r2SCAN+rVV10 predicts that hexagonal BeLiP (No. 186) has an average volume per atom of 11.9 Å³/atom. Experimentally, BeLiP (P4/nmm) has a volume of 13.15 Å³/atom (diffraction).

r2SCAN gives cubic PtAsP (No. 198) a formation energy from the elements of -0.68 eV per atom.

r2SCAN predicts that hexagonal Nb₃Ta₃Ce₂S₁₂ (No. 189) (remark: the magnetic order is undecided) has a magnetization M of 0.00 μB/atom.

r2SCAN gives cubic PtSiS (No. 198) an average volume per atom of 16.3 Å³/atom.

r2SCAN predicts that orthorhombic HfTm₂N₃(001) (No. 71) has a specific surface energy of 1.40 J m⁻².

Boltzmann equation in r2SCAN gives Al5O3N3 (Pmm2) a relative coherence contribution to the lattice thermal conductivity at 300 K (BTE, r2SCAN) of 0.27 %, a ratio of largest to smallest principal lattice thermal conductivity at 300 K from the phonon Boltzmann equation at the r²SCAN level of 3.96, a r2SCAN BTE phonon thermal conductivity κ_ph in the direction of poorest heat conduction at 300 K of 36.08 W/m·K, a mean phonon Γ/ω (r2SCAN, 300 K) of 0.3 % and an isotropic average of the lattice thermal conductivity at 300 K at the r2SCAN level of 81.13 W/m·K.

r2SCAN gives monoclinic Lu₃GeS₂ (No. 15) a magnetization M of 0.00 μB/atom.

r2SCAN+rVV10 predicts that Lu2CdS4 (Fd-3m) has an average volume per atom of 23.9 Å³/atom. Measurements on it find a volume of 23.41 Å³/atom (diffraction).

r2SCAN predicts that rhombohedral Mg₅Sn₃C₂N₁₀ (No. 166) has an electronic part of the relative permittivity at the r²SCAN level of 5.02.

r2SCAN+rVV10, averaged at 300 K predicts that galena (lead sulfide) (No. 225) has an average effective mass of holes of 0.16 m₀. In the lab, it shows a hole mass of 0.1 m_e (approximate).

r2SCAN gives rhombohedral Bi₆Sn₅ (No. 166) a computed electronic band gap of 0.00 eV.

r2SCAN predicts that orthorhombic VHoB₄ (No. 65) has an intrinsic resistivity at 300 K of 28.3 uOhm cm.

r2SCAN predicts that monoclinic InTl₃Sb₂Te₂Se₄ (No. 10) has an electronic dielectric constant of 15.52, a wavenumber of the softest optical phonon of 16 1/cm, a maximum phonon frequency ω_max at Γ (with NAC) of 233 1/cm, a greatest of the three principal refractive indices of 4.07 and a ⟨Z*⟩(In) of 3.39 e.

r2SCAN+rVV10 gives PtSnSe (Pbca) a magnetization M of 0.00 μB/atom.

DD-RSH-CAM with spin-orbit coupling gives orthorhombic BaO₃ (No. 41) an offset of the lowest direct gap above the band gap calculated with DD-RSH-CAM of 0.00 eV.

anisotropic Eliashberg theory in r2SCAN gives orthorhombic WV₅Si₂ (No. 31) a T_c (anisotropic Eliashberg, r2SCAN) of 28.7 K.

HSE06 gives cubic lutetium stannate (Lu₂Sn₂O₇) (No. 227) an average volume per atom of 12.4 Å³/atom.

HSE06 gives orthorhombic BeBiSiBO₆ (No. 29) a computed minimum direct band gap of 5.06 eV.

fully quasi-harmonic phonons in HSE06 (with r2SCAN's k-mesh correction) predicts that trigonal Ta₆Mg₃O₁₁ (No. 164) has an average linear thermal expansion coefficient at 300 K (HSE06, full QHA) of 5.4 10⁻⁶/K.

r2SCAN gives Nb2Fe4ZnSn (R-3m) a crystal density of 8.57 g/cm3, an E_hull (compound itself excluded from the hull) of 114 meV/atom, a cohesive energy per atom of 4.51 eV per atom and a total DOS at the Fermi energy of 0.33 per eV per atom.

r2SCAN predicts that hexagonal CuDySi(112̄4) (No. 194) has an E_vac − E_F of 3.52 eV.

r2SCAN+rVV10 gives MgAl2Ge2 (P-3m1) a shear modulus of 40 GPa and an elastic modulus (E) of 101 GPa.

r2SCAN gives monoclinic Ca₂Ge₃O₈(021) (No. 12) a specific surface energy of 0.99 J m⁻².

r2SCAN+rVV10 predicts that trigonal Nb₃TeIBr₃Cl₃ (No. 164) has a bulk modulus of 26 GPa.

r2SCAN gives orthorhombic BaNaH₂F (No. 62) a formation energy from the elements of -1.52 eV per atom.

r2SCAN+U gives rhombohedral NiMg₄O₅ (No. 166) (temperature: 300) a relative weight of four-phonon processes in the scattering of heat-conducting phonons at 300 K (r2SCAN+U Boltzmann transport) of 8.1 % and a phonon mean free path at 50% cumulative lattice thermal conductivity at 300 K (BTE, r2SCAN+U) of 18.0 nm.

r2SCAN+rVV10 predicts that rhombohedral Cd₂RbCsBr₆ (No. 155) has a computed electronic band gap of 1.76 eV.

r2SCAN predicts that monoclinic Hf₆CN₃ (No. 6) has a bulk modulus of 211 GPa.

r2SCAN+rVV10 gives monoclinic Cd₃MgSb₄ (No. 7) an average volume per atom of 28.7 Å³/atom.

r2SCAN predicts that tetragonal KTe₂ (No. 139) has a polarised reflectance contrast ΔR at 633 nm of 85 points.

r2SCAN+rVV10 predicts that hexagonal Ru₃Ti₃AsP₂ (No. 189) has a magnetization M of 0.00 μB/atom.

r2SCAN predicts that tetragonal silica (SiO₂) (No. 82) has an average volume per atom of 14.0 Å³/atom. When SiO2 (P3221) is measured, the volume is 12.57 Å³/atom (diffraction).